| compound | symmetry | case | functional | remark | result | measured |
|---|---|---|---|---|---|---|
| BaVN3 | Cmcm | - | N12 | - | DOS near E_F (about ±0.2 eV) 0.251 states/eV per atom | - |
| NiTaB | Cmcm, orthorhombic | - | optB88-vdW | - | DOS near E_F (about ±0.2 eV) 0.348 states/eV per atom | - |
| NbHf₃CN₃ | P4/mmm, tetragonal | - | HSE06 hybrid DFT | - | DOS near E_F (about ±0.2 eV) 0.267 states/eV per atom | - |
| PtTiNb₆ | Pm3̄, cubic | - | r2SCAN meta-GGA | doubtful: the average over energy may be far from the value at the Fermi level itself, and can even change the other way | DOS near E_F (about ±0.2 eV) 1.276 states/eV per atom | - |
| cubic zirconium nitride | - | +6.75% [001]/[110] shear strain | HISS | - | DOS near E_F (about ±0.2 eV) 0.254 states/eV per atom; Fermi velocity averaged over the Fermi surface 12.51 10⁵ m/s; tangential stress 9.886 GPa | - |
| RuAl2 | Cmcm | - | TASK | - | DOS near E_F (about ±0.2 eV) 0.302 states/eV per atom | - |
| PdLaSi | I4₁md, tetragonal | - | MS1 | - | DOS near E_F (about ±0.2 eV) 0.584 states/eV per atom | - |
| MgIrZn2 | P4/mmm | - | DFT-LDA | - | DOS near E_F (about ±0.2 eV) 0.409 states/eV per atom; Fermi velocity averaged over the Fermi surface 6.662 10⁵ m/s | - |
| Tl4As3Bi | P-43m | - | HSE06 hybrid DFT | - | DOS near E_F (about ±0.2 eV) 0.060 states/eV per atom; isotropic shear modulus μ (Hill approximation) 18.89 GPa; modulus of elasticity (Hill average) 49.24 GPa; elastic stiffness c11 58.70 GPa; elastic stiffness c12 33.16 GPa; elastic stiffness c44 24.57 GPa | - |
| ZnFe₂Ti₃ | P4/mmm, tetragonal | - | DFT (PBEsol) | - | DOS near E_F (about ±0.2 eV) 0.505 states/eV per atom; isotropic shear modulus μ (Hill approximation) 77.89 GPa; modulus of elasticity (Hill average) 203.3 GPa; elastic stiffness c11 315.9 GPa; elastic stiffness c12 98.40 GPa; elastic stiffness c13 128.2 GPa | - |
| omega-zirconium | - | - | r²SCAN+SOC | - | DOS near E_F (about ±0.2 eV) 0.912 states/eV per atom | - |
| FeRh4Ge3 | P4/mmm | - | DFT (PBEsol) | - | DOS near E_F (about ±0.2 eV) 0.911 states/eV per atom; spin polarization around the Fermi energy -38.48 %; max. atomic spin moment m_s 3.051 μ_B | - |
| Ga₃AgSc₂ | P3m1, trigonal | fixed Sc₂CuGa₃ cell | HISS | - | DOS near E_F (about ±0.2 eV) 0.195 states/eV per atom | - |
| aluminum | P6̄2m, hexagonal | - | HISS | doubtful: differences from other cells or methods may come from unequal k-meshes, smearings or other settings | DOS near E_F (about ±0.2 eV) 0.390 states/eV per atom | - |
| PdV₅ | P4/mmm, tetragonal | fixed Ti₅Pd cell | PBEsol+SOC | - | DOS near E_F (about ±0.2 eV) 1.391 states/eV per atom | - |
| AgAu₃Sc₂ | P4mm, tetragonal | - | DFT (PBEsol) | - | DOS near E_F (about ±0.2 eV) 0.337 states/eV per atom; isotropic shear modulus μ (Hill approximation) 52.73 GPa; modulus of elasticity (Hill average) 139.2 GPa; elastic stiffness c11 159.7 GPa; elastic stiffness c12 120.6 GPa; elastic stiffness c13 92.66 GPa | - |
| AlFeCo₂ | Fm3̄m, cubic | +1.5% uniaxial deformation along [111], cell otherwise fixed | DFT-LDA | - | DOS near E_F (about ±0.2 eV) 0.372 states/eV per atom; Fermi velocity averaged over the Fermi surface 4.824 10⁵ m/s; spin polarization around the Fermi energy 24.42 %; max. atomic spin moment m_s 2.648 μ_B | CoFe0.5Al0.5 (Pm-3m): ordered moment = 2.68 μB (film, 10 nm, for Fe, 300 K, XMCD sum rules) |
| Cr3Si-type PtTi₃ | - | +1.5% [001]/[110] shear strain | revTPSS | - | DOS near E_F (about ±0.2 eV) 1.240 states/eV per atom | - |
| Cu₃Ag₂ | C2/m, monoclinic | - | HSE06 hybrid DFT | - | DOS near E_F (about ±0.2 eV) 0.226 states/eV per atom | - |
| Mg2EuAs2 | P-3m1 | -1.5% biaxial strain in the (0001) plane | DFT (PBEsol) | - | DOS near E_F (about ±0.2 eV) 1.045 states/eV per atom; spin polarization around the Fermi energy 98.67 %; max. atomic spin moment m_s 6.811 μ_B; E_strained − E_unstrained 4.087 meV atom⁻¹; direction-averaged in-plane stress σ_ip (positive for tension) -1.900 GPa | - |
| RhTi₂Mg | P4mm, tetragonal | pressurized to 6 GPa | DFT-LDA | - | DOS near E_F (about ±0.2 eV) 0.436 states/eV per atom; Fermi velocity averaged over the Fermi surface 3.752 10⁵ m/s | - |
| AgIrSc₂ | Fm3̄m, cubic | - | LAK | - | DOS near E_F (about ±0.2 eV) 0.502 states/eV per atom; Fermi velocity averaged over the Fermi surface 5.137 10⁵ m/s | - |
| AlNb₂TiC₃ | R3m, rhombohedral | - | r²SCAN+SOC | - | DOS near E_F (about ±0.2 eV) 0.625 states/eV per atom | - |
| AuCuPdTi | I4̄m2, tetragonal | - | HSE06 hybrid DFT | - | DOS near E_F (about ±0.2 eV) 0.319 states/eV per atom; spin polarization around the Fermi energy 20.32 %; max. atomic spin moment m_s 0.668 μ_B | - |